Calculated properties

## AlAsSiS (P3m1)
rev-vdW-DF2 results
effective mass of electrons: 0.50 m0

## ordered Si2.5Sn1.5C (Cm), at 5 GPa
PBEsol results
density of states within about 0.2 eV of the Fermi energy: 0.190 states/eV per atom

## Ni3Al (I4/mmm)
HSE06 results
E_f: -0.35 eV/atom
experiment: Ni3Al (Pm-3m): formation enthalpy = -160 kJ/mol (give or take 0.017, at room temperature, by solution calorimetry)

## Zn2CoFeHf8 (I4/mmm)
PBEsol results
E_f: -0.20 eV/atom

## Cr2WTaC4 (C2/m)
PBEsol+DMFT results
calculated electronic band gap: 0.00 eV

## LuInS3 (Cmc21)
BLYP+D3(BJ) results
remark: doubtful: it includes the strain energy of another functional's geometry
E_f: -1.55 eV/atom

## ordered GeTe0.5Se0.5 (P4/mmm), -0.5% uniaxial strain along [110]
r²SCAN+rVV10 results
ΔE vs. the undeformed cell: 0.381 meV atom⁻¹
uniaxial stress (+ tensile, − compressive): -0.897 GPa

## Al5CoTi2 (P4/mmm), at 4.5 GPa
PBEsol+DMFT results
largest screened d-shell local moment in the paramagnetic phase: 0.452 μB
max. d-shell μ_inst: 1.647 μB
mass enhancement factor: 1.418